{"compound": "In3AlP4", "space_group": "I-42m", "method": "r²SCAN+D3(BJ)-ATM", "calculated minimum direct energy gap [eV]": 1.660, "expt.": "In3AlP4 (alloy, P63mc): band gap 2.05 eV (nanostructure, 300 K, cathodoluminescence)"}
{"compound": "HgTlAlSeTe₃", "space_group": "P1", "method": "DFT-HSE06", "calculated minimum direct energy gap [eV]": 1.178}
{"compound": "ordered Mg₀.₅Hg₀.₅O", "space_group": "P6₃/mmc", "method": "MS0", "calculated minimum direct energy gap [eV]": 2.484}
{"compound": "PNbO₄", "space_group": "Cmcm", "method": "DFT-HSE06", "calculated minimum direct energy gap [eV]": 3.552}
{"compound": "zinc-blende MgSe", "space_group": "F-43m", "system": "(111) plane strained biaxially by +2.25%, remaining dimensions unchanged", "method": "DFT-HSE06", "calculated minimum direct energy gap [eV]": 3.346, "energy difference ΔE with respect to the unstrained lattice [meV per atom]": 9.034, "average in-plane stress (σxx + σyy)/2 (tensile > 0) [GPa]": 2.404, "expt.": "unstrained MgSe (zincblende, F-43m): band gap 4.0 eV"}
{"compound": "Sc₂InAl₂N₅", "space_group": "I4mm", "method": "LAK", "calculated minimum direct energy gap [eV]": 1.442}
{"compound": "ZrO2", "space_group": "P42/nmc", "system": "+4.5% shear strain between [100] and [001]", "method": "DFT (LDA)", "calculated minimum direct energy gap [eV]": 3.919, "expt.": "ZrO2 (tetragonal, P42/nmc): smallest direct gap 5.87 eV (film, nanostructure, 5 nm layers in Al2O3 nanolaminate, Al2O3 absorption subtracted, optical transmission and reflection)"}
{"compound": "ZnAlSbTe", "space_group": "R3m", "method": "LC-ωPBE", "calculated minimum direct energy gap [eV]": 6.385}
{"compound": "ordered PbS₀.₅Te₀.₅", "space_group": "R-3m", "method": "DFT-HSE06", "calculated minimum direct energy gap [eV]": 0.912}
{"compound": "MoSiGe", "space_group": "P3₂12", "system": "(0001)-plane biaxial strain: +1.5%", "method": "DFT-HSE06", "calculated minimum direct energy gap [eV]": 0.846, "energy difference ΔE with respect to the unstrained lattice [meV per atom]": 7.439, "average in-plane stress (σxx + σyy)/2 (tensile > 0) [GPa]": 5.503}
{"compound": "LiBeAs", "space_group": "P4/nmm", "system": "(100)-plane biaxial strain: -3%", "method": "r²SCAN+D3(BJ)", "calculated minimum direct energy gap [eV]": 1.399}
{"compound": "Mg₂SnS₃O", "space_group": "Cm", "method": "DFT-HSE06", "calculated minimum direct energy gap [eV]": 1.333, "reciprocal of the direction-averaged inverse hole effective mass [m0]": 0.587, "shear modulus (VRH average) [GPa]": 19.98, "Young's modulus E in the Hill approximation [GPa]": 52.77, "Poisson's ratio νH in the Hill approximation": 0.321, "longitudinal wave velocity of the polycrystalline aggregate [km s⁻¹]": 4.942}
{"compound": "MgCd₂As₂", "space_group": "P-3m1", "method": "sX-LDA", "calculated minimum direct energy gap [eV]": 0.291}
{"compound": "Al₄P₂AsSb", "space_group": "Amm2", "system": "(001)-plane biaxial strain: +0.75%", "method": "HSE12", "calculated minimum direct energy gap [eV]": 1.496}
{"compound": "SrCaSn2O6", "space_group": "Imm2", "system": "on the lattice of SrPbSn2O6", "method": "HISS", "calculated minimum direct energy gap [eV]": 4.303}
{"compound": "SnCd₂SSe₂", "space_group": "P3m1", "method": "sX-LDA", "calculated minimum direct energy gap [eV]": 0.964}